At the G0W0 from r²SCAN level, rhombohedral ScAlB2O6 [R-3, rhombohedral] shows a minimum direct gap from r²SCAN-based G₀W₀ of 8.28 eV and a direct QP gap minus fundamental QP gap (G_0W_0 from r2SCAN) of 0.32 eV.

According to G0W0 from r²SCAN, triclinic Ta2AlLi7O10 [P-1, triclinic] has a minimum direct gap from r²SCAN-based G₀W₀ of 7.11 eV and a direct QP gap minus fundamental QP gap (G_0W_0 from r2SCAN) of 0.05 eV.

According to G0W0 from r²SCAN, rock-salt lithium hydride (start: r²SCAN) has a minimum direct gap from r²SCAN-based G₀W₀ of 5.46 eV and a direct QP gap minus fundamental QP gap (G_0W_0 from r2SCAN) of 0.00 eV.

According to G0W0 from r²SCAN, Na3Sc2(PO4)3 [C2/c] (start: r²SCAN) has a minimum direct gap from r²SCAN-based G₀W₀ of 8.61 eV and a direct QP gap minus fundamental QP gap (G_0W_0 from r2SCAN) of 0.00 eV.

According to G0W0 from r²SCAN, cristobalite-type boron phosphate [I-4, tetragonal] has a minimum direct gap from r²SCAN-based G₀W₀ of 11.52 eV and a direct QP gap minus fundamental QP gap (G_0W_0 from r2SCAN) of 0.26 eV.

At the G0W0 from r²SCAN level, silicon (Si) shows a minimum direct gap from r²SCAN-based G₀W₀ of 3.39 eV and a direct QP gap minus fundamental QP gap (G_0W_0 from r2SCAN) of 2.07 eV. When it is measured, the smallest direct gap is 3.4 eV (300 K).

According to G0W0 from r²SCAN, TlScTe2 [R-3m] (start: r²SCAN) has a minimum direct gap from r²SCAN-based G₀W₀ of 1.44 eV and a direct QP gap minus fundamental QP gap (G_0W_0 from r2SCAN) of 0.52 eV.

According to G0W0 from r²SCAN, monoclinic Sn3CuOs2Nb3 [Cc, monoclinic] (start: r²SCAN) has a minimum direct gap from r²SCAN-based G₀W₀ of 0.80 eV and a direct QP gap minus fundamental QP gap (G_0W_0 from r2SCAN) of 0.01 eV.

At the G0W0 from r²SCAN level, BPSe2S2 [C2] shows a minimum direct gap from r²SCAN-based G₀W₀ of 3.05 eV and a direct QP gap minus fundamental QP gap (G_0W_0 from r2SCAN) of 0.08 eV.

According to G0W0 from r²SCAN, NaTeF5 [Cm] has a minimum direct gap from r²SCAN-based G₀W₀ of 9.56 eV and a direct QP gap minus fundamental QP gap (G_0W_0 from r2SCAN) of 0.47 eV.

According to G0W0 from r²SCAN, delafossite copper aluminum oxide [R-3m, rhombohedral] (start: r²SCAN) has a minimum direct gap from r²SCAN-based G₀W₀ of 3.23 eV and a direct QP gap minus fundamental QP gap (G_0W_0 from r2SCAN) of 0.11 eV.

At the G0W0 from r²SCAN level, BaBe3O4 [P6322] shows a minimum direct gap from r²SCAN-based G₀W₀ of 6.90 eV and a direct QP gap minus fundamental QP gap (G_0W_0 from r2SCAN) of 0.18 eV.

According to G0W0 from r²SCAN, hexagonal Sc2H3P3O9 [P63/m, hexagonal] has a minimum direct gap from r²SCAN-based G₀W₀ of 8.69 eV and a direct QP gap minus fundamental QP gap (G_0W_0 from r2SCAN) of 0.03 eV.

According to G0W0 from r²SCAN, ZrSiO4 [I41/amd] has a minimum direct gap from r²SCAN-based G₀W₀ of 7.59 eV and a direct QP gap minus fundamental QP gap (G_0W_0 from r2SCAN) of 0.28 eV.

At the G0W0 from r²SCAN level, wurtzite silicon carbide (start: r²SCAN) shows a minimum direct gap from r²SCAN-based G₀W₀ of 5.40 eV and a direct QP gap minus fundamental QP gap (G_0W_0 from r2SCAN) of 1.89 eV. In the lab, SiC (3C, F-43m) shows a smallest direct gap of 5.8 eV (X5v-X1c critical point transition, assigned with band calculation, reflectivity).

At the G0W0 from r²SCAN level, orthorhombic lithium aluminum selenide (LiAlSe2) [Pna21, orthorhombic] (start: r²SCAN) shows a minimum direct gap from r²SCAN-based G₀W₀ of 5.01 eV and a direct QP gap minus fundamental QP gap (G_0W_0 from r2SCAN) of 0.00 eV. Experiment gives it a band gap of 3.6 eV (powder, optical band gap).

According to G0W0 from r²SCAN, trigonal SrBNCl2 [P3m1, trigonal] has a minimum direct gap from r²SCAN-based G₀W₀ of 6.87 eV and a direct QP gap minus fundamental QP gap (G_0W_0 from r2SCAN) of 1.08 eV.

At the G0W0 from r²SCAN level, monoclinic CdMgF4 [P2/c, monoclinic] shows a minimum direct gap from r²SCAN-based G₀W₀ of 8.71 eV and a direct QP gap minus fundamental QP gap (G_0W_0 from r2SCAN) of 0.32 eV.

At the G0W0 from r²SCAN level, tetragonal yttrium oxysulfate (Y2O2(SO4)) [I-42m, tetragonal] shows a minimum direct gap from r²SCAN-based G₀W₀ of 8.13 eV and a direct QP gap minus fundamental QP gap (G_0W_0 from r2SCAN) of 0.18 eV.

At the G0W0 from r²SCAN level, cubic spinel zinc thioaluminate (start: r²SCAN) shows a minimum direct gap from r²SCAN-based G₀W₀ of 4.00 eV and a direct QP gap minus fundamental QP gap (G_0W_0 from r2SCAN) of 0.03 eV.

According to G0W0 from r²SCAN, NaYO2 [C2/c] (start: r²SCAN) has a minimum direct gap from r²SCAN-based G₀W₀ of 6.82 eV and a direct QP gap minus fundamental QP gap (G_0W_0 from r2SCAN) of 0.00 eV.

According to G0W0 from r²SCAN, monoclinic sodium hydrogen selenate (NaHSeO4) [P21/c, monoclinic] has a minimum direct gap from r²SCAN-based G₀W₀ of 7.74 eV and a direct QP gap minus fundamental QP gap (G_0W_0 from r2SCAN) of 0.02 eV.

According to G0W0 from r²SCAN, rhombohedral magnesium hexafluorotitanate (MgTiF6) [R-3, rhombohedral] has a minimum direct gap from r²SCAN-based G₀W₀ of 9.41 eV and a direct QP gap minus fundamental QP gap (G_0W_0 from r2SCAN) of 0.00 eV.

According to G0W0 from r²SCAN, orthorhombic Si2O3S [Ima2, orthorhombic] (start: r²SCAN) has a minimum direct gap from r²SCAN-based G₀W₀ of 7.87 eV and a direct QP gap minus fundamental QP gap (G_0W_0 from r2SCAN) of 0.04 eV.

According to G0W0 from r²SCAN, gurimite (barium orthovanadate) has a minimum direct gap from r²SCAN-based G₀W₀ of 6.34 eV and a direct QP gap minus fundamental QP gap (G_0W_0 from r2SCAN) of 0.19 eV. Experimentally, it has an optical gap of 4.0 eV (rhombohedral, fundamental absorption boundary, optical absorption).

At the G0W0 from r²SCAN level, cubic hafnium oxysulfide (HfOS) [P213, cubic] (start: r²SCAN) shows a minimum direct gap from r²SCAN-based G₀W₀ of 5.08 eV and a direct QP gap minus fundamental QP gap (G_0W_0 from r2SCAN) of 0.76 eV.

At the G0W0 from r²SCAN level, monoclinic scandium borate (ScBO3) [C2/c, monoclinic] shows a minimum direct gap from r²SCAN-based G₀W₀ of 7.38 eV and a direct QP gap minus fundamental QP gap (G_0W_0 from r2SCAN) of 0.06 eV.

According to G0W0 from r²SCAN, ZnSc2S4 [Fd-3m] (start: r²SCAN) has a minimum direct gap from r²SCAN-based G₀W₀ of 2.08 eV and a direct QP gap minus fundamental QP gap (G_0W_0 from r2SCAN) of 0.00 eV. When it is measured, the band gap is 2.07 eV (powder, diffuse reflectance).

At the G0W0 from r²SCAN level, K2AsF5 [Cmcm] shows a minimum direct gap from r²SCAN-based G₀W₀ of 9.11 eV and a direct QP gap minus fundamental QP gap (G_0W_0 from r2SCAN) of 0.15 eV.